Q: What does PBEsol0 give for tetragonal thallium indium ditelluride (space group #140)?
A: The calculated maximum gap around the Fermi energy is 1.783 eV and the calculated electronic gap between occupied and empty levels is 1.783 eV.
Experiment gives TlInTe2 (I4/mcm) a band gap of 0.86 eV (indirect).

Q: What does r²SCAN give for a neutral Mg-site vacancy (V_Mg) (next to 2 As and 3 Br) in Mg₄AsBr₃Cl₂ (space group #157) (30-atom cell)?
A: The calculated maximum gap around the Fermi energy is 1.481 eV and the calculated electronic gap between occupied and empty levels is 1.481 eV.

Q: What does PBE give for a N atom occupying an O lattice site (N_O) (next to 2 Zr) in Pb₂ZrTiO₆ (PZT 50/50) (space group #6) (1 in 18)?
A: The calculated maximum gap around the Fermi energy is 1.851 eV and the calculated electronic gap between occupied and empty levels is 0.233 eV.

Task: estimate the HSE03 result for HfSiC₂ (space group #156).
Answer: calculated maximum gap around the Fermi energy 1.328 eV and calculated electronic gap between occupied and empty levels 1.328 eV

Task: estimate the PBE result for YAlO₃ (yttrium orthoaluminate) (space group #167).
Answer: calculated maximum gap around the Fermi energy 5.081 eV and calculated electronic gap between occupied and empty levels 5.081 eV

Task: estimate the PW91 result for Li₂TaNbO₆ (space group #146).
Answer: calculated maximum gap around the Fermi energy 4.094 eV and calculated electronic gap between occupied and empty levels 4.094 eV

Task: estimate the r²SCAN result for a Ge atom occupying a Si lattice site (Ge_Si) in Ag₂SiTeO₆ (space group #146) (1 in 4) (remark: doubtful).
Answer: calculated maximum gap around the Fermi energy 0.877 eV

Task: estimate the PBEsol result for a F atom occupying an O lattice site (F_O) in anatase-type zirconia (5% F).
Answer: calculated maximum gap around the Fermi energy 3.943 eV and calculated electronic gap between occupied and empty levels 0.000 eV
When undoped ZrO2 (phase not stated) is measured, the band gap is 5.8 eV.

Q: What does HSE06@PBE give for SiO₂ (silica) (space group #182)?
A: The calculated maximum gap around the Fermi energy is 7.288 eV and the calculated electronic gap between occupied and empty levels is 7.288 eV.
Measurements on SiO2 (amorphous, fused silica) find a band gap of 9.0 eV (298 K).

Q: What does HSEsol give for a neutral N-site vacancy (V_N) (site 7 of 8) in Sn₂Ge₃SiN₈ (space group #6) (28-atom cell) (remark: doubtful: the moment doesn't fit the electron count, so bands are partly filled on this k-mesh)?
A: The calculated maximum gap around the Fermi energy is 1.400 eV, the calculated electronic gap between occupied and empty levels is 0.000 eV, the total magnetization of the cell is 0.738 μ_B and the largest on-site spin moment is 0.137 μ_B.

Q: What does PBE give for a F atom occupying an O lattice site (F_O) (site 1 of 3) in ScLuAl₂O₆ (space group #164) (1 in 18) (remark: doubtful: the moment doesn't fit the electron count, so bands are partly filled on this k-mesh)?
A: The calculated maximum gap around the Fermi energy is 3.699 eV and the calculated electronic gap between occupied and empty levels is 0.000 eV.

Task: estimate the mBJ result for gamma-stannous fluoride (space group #92).
Answer: calculated maximum gap around the Fermi energy 4.086 eV and calculated electronic gap between occupied and empty levels 4.086 eV

Q: What does B3LYP give for Ba₃Sr₂Ta₂Nb₂O₁₅ (space group #156)?
A: The calculated maximum gap around the Fermi energy is 4.891 eV and the calculated electronic gap between occupied and empty levels is 4.891 eV.

Q: What does PBE give for a neutral N interstitial in InAlN2 (space group P3m1) (36-atom cell)?
A: The calculated maximum gap around the Fermi energy is 0.313 eV and the calculated electronic gap between occupied and empty levels is 0.313 eV.
As measured, Al0.5In0.5N (alloy, wurtzite, P63mc) has an optical gap of 2.56 eV (film, sputtered on sapphire, degenerate n-type 10^20-10^21 cm-3, Burstein-Moss shifted).

Q: What does r²SCAN give for CdMgTe2 (space group P3m1)?
A: The calculated maximum gap around the Fermi energy is 1.758 eV and the calculated electronic gap between occupied and empty levels is 1.758 eV.

Q: What does LDA+U give for a neutral Na-site vacancy (V_Na) (site 3 of 3) in Na₁₄Mn₂O₉ (space group #147) (25-atom cell) (remark: doubtful)?
A: The calculated maximum gap around the Fermi energy is 0.338 eV.

Q: What does r²SCAN give for a neutral Zn interstitial (Znᵢ) in ordered Hg₀.₅Zn₀.₅Te (space group #115) (32-atom cell)?
A: The calculated maximum gap around the Fermi energy is 0.424 eV and the calculated electronic gap between occupied and empty levels is 0.000 eV.

Q: What does LDA give for SnBr2 (space group Pnma)?
A: The calculated maximum gap around the Fermi energy is 2.418 eV and the calculated electronic gap between occupied and empty levels is 2.418 eV.
When it is measured, the band gap is 3.4 eV.

Q: What does rSCAN give for a Zn atom occupying an In lattice site (Zn_In) in In₂GaAl₃N₆ (space group #157) (1 in 6)?
A: The calculated maximum gap around the Fermi energy is 1.942 eV and the calculated electronic gap between occupied and empty levels is 0.000 eV.

Task: estimate the HSE06 result for a neutral I-site vacancy (V_I) (11-fold site) in BaI₂ (barium iodide) (space group #157) (27-atom cell).
Answer: calculated maximum gap around the Fermi energy 3.372 eV, calculated electronic gap between occupied and empty levels 0.354 eV, total magnetization of the cell 1 μ_B and largest on-site spin moment 0.014 μ_B

Q: What does HSEsol give for a Sb atom occupying a P lattice site (Sb_P) in FePI (space group #31) (1 in 8)?
A: The calculated maximum gap around the Fermi energy is 1.273 eV and the calculated electronic gap between occupied and empty levels is 1.273 eV.

Task: estimate the HSE06+D3(BJ)-ATM result for a neutral Lu-on-Y antisite (site 1 of 2) in La2Y2Lu2O9 (space group P3m1) (45-atom cell).
Answer: calculated maximum gap around the Fermi energy 5.103 eV and calculated electronic gap between occupied and empty levels 5.103 eV

Task: estimate the HSEsol result for wurtzite LiBr (space group P63mc).
Answer: calculated maximum gap around the Fermi energy 6.023 eV and calculated electronic gap between occupied and empty levels 6.023 eV
Experiment gives LiBr (Fm-3m) an optical gap of 7.2 eV (lowest absorption peak).

Q: What does r²SCAN+D3(BJ) give for BaCa₂Sb₂ (space group #164)?
A: The calculated maximum gap around the Fermi energy is 1.407 eV and the calculated electronic gap between occupied and empty levels is 1.407 eV.